formula & symmetry & experiment & theory & bulk modulus B$_{0}$ [GPa] \\
\hline
HfSi$_{8}$TiWZr & P2 & - & PET-MAD-S 1.6 (machine-learned potential) & 141 \\
F$_{6}$KNiRb & F$\bar{4}$3m & - & PBEsol & 21 \\
Co$_{2}$NiSi$_{2}$V & Pmn2$_{1}$ & - & MACE-MPA-0 (machine-learned potential) & 195 \\
ordered K$_{0.25}$Rb$_{0.75}$H & Pm$\bar{3}$m & - & PBE & 13 \\
Al2GaPAs2 & P1 & - & GFN1-xTB (tight binding) & 66 \\
3C-silicon carbide & F$\bar{4}$3m & bulk modulus = 228 GPa (zinc-blende (B3, 3C), powder, 300 K, in situ synchrotron XRD) & rSCAN & 228 \\
Hf$_{2}$InO$_{6}$Tl & Amm2 & - & MACE-MPA-0 (machine-learned potential) & 49 \\
Fe$_{2}$O$_{5}$Sr$_{3}$ & Immm & - & SevenNet-0 (machine-learned potential) & 87 \\
Ir3Ni2PtCu3 & P31m & - & PET-OMat-S (machine-learned potential) & 217 \\
Fe$_{3}$Ni$_{4}$ & C2/m & - & EAM (force field) & 225 \\
Ge$_{2}$Si$_{4}$W$_{3}$ & C2/m & - & PET-MAD-S 1.6 (machine-learned potential) & 190 \\
Cd$_{3}$Na & Fm$\bar{3}$m & - & MACE-MPA-0 (machine-learned potential) & 28 \\